Within r²SCAN+rVV10, tetragonal TiCo2Al5 (I4/mmm, #139) is found to have a mean atomic volume of 13.4 Å3/atom.
Within PET-OMat-S (machine-learned potential), orthorhombic Ca3Mn2CoRu3P6 (F222, #22) is found to have a mean atomic volume of 15.6 Å3/atom.
half-Heusler HfPtPb was studied in PET-MAD-S 1.6 (machine-learned potential), where its mean atomic volume equals 22.2 Å3/atom.
Cs4Bi2O5 (Cm) was studied in r²SCAN, where its mean atomic volume equals 28.3 Å3/atom.
Within r²SCAN, cubic Nb6AlGa (Pm-3, #200) is found to have a mean atomic volume of 17.3 Å3/atom.
Within GGA-PBEsol, monoclinic ThZrTiO6 (Cm, #8) is found to have a mean atomic volume of 13.6 Å3/atom.
Within r²SCAN+SOC, orthorhombic Zr3SiN (Cmcm, #63) is found to have a mean atomic volume of 16.6 Å3/atom.
orthorhombic Pd5Au3 (Cmmm, #65) was studied in r²SCAN, where its mean atomic volume equals 15.9 Å3/atom.
As measured, LaScO3 (Pnma) has a volume of 13.31 Å³/atom (diffraction). Within GGA-PBEsol, rhombohedral LaScO3 (R-3c, #167) is found to have a mean atomic volume of 13.1 Å3/atom.
Within GGA-PBEsol, trigonal TiNb2Ru3 (P-3m1, #164) is found to have a mean atomic volume of 15.0 Å3/atom.
monoclinic AlGa3Te3S (Cm, #8) was studied in rev-vdW-DF2, where its mean atomic volume equals 28.3 Å3/atom.
Within HSE, monoclinic Pb4CdSe3Te2 (C2/m, #12) is found to have a mean atomic volume of 29.9 Å3/atom.
Within r²SCAN, tetragonal Pd2CuIn (I4/mmm, #139) is found to have a mean atomic volume of 15.2 Å3/atom.
Within MACE-MPA-0 (machine-learned potential), FeRu3Ga4 (P4/mmm) is found to have a mean atomic volume of 13.8 Å3/atom.
Within GGA-PBEsol, CaHF (F-43m) is found to have a mean atomic volume of 13.1 Å3/atom.
monoclinic Nb5V (C2/m, #12) was studied in r²SCAN, where its mean atomic volume equals 17.3 Å3/atom.
Experimentally, BaSe2 (C2/c) has a volume of 33.10 Å³/atom (diffraction). monoclinic BaSe2 (C2/c, #15) was studied in GGA-PBEsol, where its mean atomic volume equals 31.9 Å3/atom.
Within rev-vdW-DF2, monoclinic Ge2BiSbS2Te3 (Cm, #8) is found to have a mean atomic volume of 28.1 Å3/atom.
monoclinic Y2Fe2Ga (P2/m, #10) was studied in LDA, where its mean atomic volume equals 18.0 Å3/atom.
NiCu6Ge (Amm2) was studied in GGA-PBEsol, where its mean atomic volume equals 11.6 Å3/atom.
Within PET-MAD-S 1.6 (machine-learned potential), tetragonal Y4ScCu5 (P4/mmm, #123) is found to have a mean atomic volume of 20.0 Å3/atom.
tetragonal MoRh6Ga (P4/mmm, #123) was studied in r²SCAN, where its mean atomic volume equals 13.9 Å3/atom.
Within PET-OMAD-S (machine-learned potential), monoclinic Mg6Pt5Ag (P2/m, #10) is found to have a mean atomic volume of 15.6 Å3/atom.
Within EAM (force field), trigonal Ta2W9Mo (P-3m1, #164) is found to have a mean atomic volume of 16.1 Å3/atom.